Calculated properties

As measured, PbO (P4/nmm) has a density of 9.3 g/cm³ (litharge (tetragonal)) and a = 3.96 Å (litharge (red, α, B10 type)). When tetragonal PbO is calculated with PBE+D3(BJ), the density is 9.212 g/cm³, the mean distance to the nearest neighbour is 2.333 Å, the lattice constant a is 4.015 Å, the lattice constant c is 4.991 Å and the mean distance from the Pb site to its 4 nearest neighbours is 2.333 Å. As measured, MgSiO3 (P21/c) has a volume of 10.39 Å³/atom (diffraction). When clinoenstatite (MgSiO3) [No. 14] is calculated with PBE, the volume is 10.8 Å³/atom. We ran PBE on In1 N2 Y1 [No. 166] (at 4.5 GPa) and found that its calculated smallest direct gap is 2.178 eV. We ran PBE on Cu1 Sc1 Te2 [No. 156] and found that its volume is 26.4 Å³/atom.